Computed values

At the BEEF-vdW level, La8Ge3Se5 [R-3m] (remark: doubtful: it includes the strain energy of another functional's geometry) shows an energy of formation of -1.6 eV/atom.
According to PET-OMat-S (machine-learned potential), monoclinic CoGeSc2Si [C2/m] has an energy of formation of -0.8 eV/atom.
At the HSE06 level, orthorhombic MoPdRh7 [Imm2] (remark: doubtful: it includes the strain energy of another functional's geometry) shows an energy of formation of -0.2 eV/atom.
At the r2SCAN level, trigonal Bi2PY3 [P-3m1] (remark: doubtful: it includes the strain energy of another functional's geometry) shows an energy of formation of -1.3 eV/atom.
According to HSE06, orthorhombic AuCu4MgZn3 [Fmm2] has an energy of formation of -0.1 eV/atom.
According to MACE-MPA-0 (machine-learned potential), HfS2 [Fd-3m] has an energy of formation of -1.6 eV/atom.
According to SG4, orthorhombic ordered ZnP0.5Sb1.5 [Cmc21] (remark: doubtful: it includes the strain energy of another functional's geometry) has an energy of formation of 0.2 eV/atom.
At the HSE06 level, scheelite O4RbRe shows an energy of formation of -1.9 eV/atom. In experiments on O4RbRe (I41/a), the formation enthalpy is -1102.9 kJ/mol, or -1.9051 eV/atom (298 K).
At the mBEEF level, trigonal Nb4O15Pb2Sr3 [P3m1] (remark: doubtful: it includes the strain energy of another functional's geometry) shows an energy of formation of -2.8 eV/atom.
According to SevenNet-l3i5 (machine-learned potential), hexagonal Bi2GaHf6 [P-62m] (remark: doubtful: it relaxed to a cell whose proportions differ from the given one's by over 8%) has an energy of formation of -0.2 eV/atom.
At the BLYP level, Ta3Al2C [P4132] (remark: doubtful: it includes the strain energy of another functional's geometry) shows an energy of formation of -0.4 eV/atom.
At the PET-OMat-S (machine-learned potential) level, rhombohedral HoKS2 [R-3m] (remark: not the ground state) shows an energy of formation of -1.9 eV/atom.
According to PBEsol, monoclinic As4BiLa6Sb [C2] has an energy of formation of -1.4 eV/atom.
At the PET-MAD-S 1.6 (machine-learned potential) level, tetragonal Ag4AlAu5 [P4/mmm] shows an energy of formation of -0.1 eV/atom.
According to vdW-DF2, SnGe5 [P21/m] (remark: doubtful: it includes the strain energy of another functional's geometry) has an energy of formation of 0.1 eV/atom.
At the HSE06 level, rhombohedral Ga7Te10 [R32] (remark: doubtful: it includes the strain energy of another functional's geometry) shows an energy of formation of -0.4 eV/atom. In experiments on it, the formation enthalpy is -958 kJ/mol (relying on a tabulated enthalpy of Ga₂Te₃, at 298 K, by the electromotive force method).
At the mBEEF level, tetragonal Hf2Mg2Ti [I4/mmm] (remark: doubtful: it includes the strain energy of another functional's geometry) shows an energy of formation of 0.0 eV/atom.
According to LDA, monoclinic CsMoO3 [P21/m] (remark: doubtful: it includes the strain energy of another functional's geometry) has an energy of formation of -2.2 eV/atom.
At the r2SCAN level, orthorhombic SiTa5 [Cmmm] shows an energy of formation of -0.2 eV/atom. Measurements on SiTa5 (phase not stated) find a formation enthalpy of -135 kJ/mol (298 K).
According to r2SCAN+D3(BJ)-ATM+SOC, orthorhombic ordered Mg0.5Hg0.5Se [Pna21] (remark: doubtful: it includes the strain energy of another functional's geometry) has an energy of formation of -0.9 eV/atom.
According to optB88-vdW, orthorhombic InRh3 [Pmmn] (remark: doubtful: it includes the strain energy of another functional's geometry) has an energy of formation of -0.1 eV/atom.
At the MACE-MPA-0 (machine-learned potential) level, orthorhombic AuCa8Pd5Zn2 [Fmm2] shows an energy of formation of -0.6 eV/atom.
According to r2SCAN, orthorhombic O4WY [Cmmm] has an energy of formation of -2.8 eV/atom.
At the r2SCAN+D3(BJ)-ATM level, monoclinic CdFrI3 [C2/m] shows an energy of formation of -1.4 eV/atom.